Calculated properties

1. MoNb2N3 (#12): r²SCAN formation energy -0.89 eV atom⁻¹
2. Cu3Al (#164): PBE electronic DOS in a window of about ±0.4 eV centered on the Fermi energy 0.310 states/eV per atom
3. SrAg4PBi (R3m): SCAN (remark: doubtful: it includes the strain energy of another functional's geometry) formation energy -0.25 eV atom⁻¹
4. ordered Si0.5Ge0.375Sn0.125 (#6), -1.5% (100) biaxial strain: GFN1-xTB (tight binding) strain energy 5.546 meV per atom, mean in-plane stress σ_∥ (positive = tensile) -2.527 GPa
5. Ga6N5P (Cm): GFN1-xTB (tight binding) average volume per atom 14.5 Å^3/atom
6. HfZrCo6B (#99), -1.2% (100) biaxial strain: PBE c-axis length 7.255 Å, crystallographic density D_x 9.825 g/cm³, average nearest-neighbor distance 2.214 Å, shortest B nearest-neighbour distance 1.902 Å, maximum first-shell bond length around boron 1.963 Å, ε_zz (z normal to the (100) plane) 0.950 %
7. BeZn3Te4 (#6): PBEsol (remark: doubtful: it includes the strain energy of another functional's geometry) total energy with respect to the Cm configuration with 42% unlike-atom pairs 4.185 meV per atom
8. γ-Nb4N3 (#139): PBEsol electronic DOS in a window of about ±0.2 eV centered on the Fermi energy 0.395 states/eV per atom
9. Ti3Hf2C2N3 (#8), -1.5% (010) biaxial strain: PBEsol maximum first-shell bond length around nitrogen 2.224 Å, ε_zz (z normal to the (010) plane) 0.855 %
10. 19H-silicon carbide, +3% (0001) biaxial strain: r²SCAN strain energy 33.67 meV per atom, mean in-plane stress σ_∥ (positive = tensile) 16.48 GPa
11. beta-tin nitride: PBE (remark: doubtful) Voigt–Reuss–Hill shear modulus 34.46 GPa, VRH-averaged elastic modulus E 93.28 GPa, stiffness matrix element C11 140.6 GPa, stiffness matrix element C12 95.38 GPa, stiffness matrix element C13 62.75 GPa, stiffness matrix element C33 240.7 GPa [expt.: Sn3N4 (γ, spinel, Fd-3m): shear modulus = 64 GPa (nanoindentation)]
12. Cs2Ge2Cl3Br3 (P-4m2), at 1 GPa: HSE06 calculated smallest direct gap 1.181 eV
13. bismuth monoiodide (BiI) (#216): PBE+D3(BJ) formation energy 0.43 eV atom⁻¹ [expt.: BiI (C2/m): formation enthalpy = -13.33 kcal/mol (298 K)]
14. WS2 (P63/mmc), +1.2% uniaxial strain along [11-20]: PBE+D3(BJ) average volume per atom 17.5 Å^3/atom [expt.: unstrained WS2 (P63/mmc): volume = 17.68 Å³/atom (diffraction)]
15. GaSb (Immm): HSE06 calculated VBM–CBM gap 0.00 eV [expt.: GaSb (F-43m): band gap = 0.67 eV (298 K)]
16. RbCd2BO3F2 (#155): mBJ directionally averaged hole effective mass (harmonic mean) 2.872 m₀